Simulation summary

WCr2PtC in P4/mmm; SevenNet-l3i5 (machine-learned potential); volume 13 A^3/atom
Mg2CdZnS4 in Cm, at 1.5 GPa; DFT (PBEsol); volume 22 A^3/atom
ordered Ga0.5Al0.5P in R3m; GFN1-xTB (tight binding); volume 22 A^3/atom
Hf4N3 in C2/m; SG4; volume 13 A^3/atom
U2TlSe6 in Immm, +3.6% biaxial strain in the (001) plane; DFT (PBEsol); volume 26 A^3/atom; vs experiment: unstrained U2TlSe6 (Immm): volume 26.97 Å³/atom (100 K, diffraction)
KMg4Sb3 in R-3m; MS2; volume 30 A^3/atom
Cr5Cu in P4/mmm; HSE06 hybrid DFT; volume 11 A^3/atom
LaPtPd2Ga2 in Cmmm; r2SCAN meta-GGA; volume 18 A^3/atom
Cu2InAlO4 in P2/m, at 1.5 GPa; DFT-LDA; volume 11 A^3/atom
CrIn in Fd-3m; DFT (PBEsol); volume 17 A^3/atom
Pb3ZnTe4 in P-43m; DFT-LDA; volume 41 A^3/atom
HfZrIr2Co2In2 in P-4m2, -2.4% biaxial strain in the (001) plane; DFT-LDA (remark: doubtful); volume 16 A^3/atom
CdHg3S2TeSe in Amm2; PET-OMAD-S (machine-learned potential); volume 28 A^3/atom
Ag7Cd in Fm-3m; SevenNet-0 (machine-learned potential); volume 18 A^3/atom
Mg3Pd4Ga2 in P-3m1; r2SCAN meta-GGA; volume 15 A^3/atom
LuCrRh6 in P4/mmm; r2SCAN meta-GGA; volume 14 A^3/atom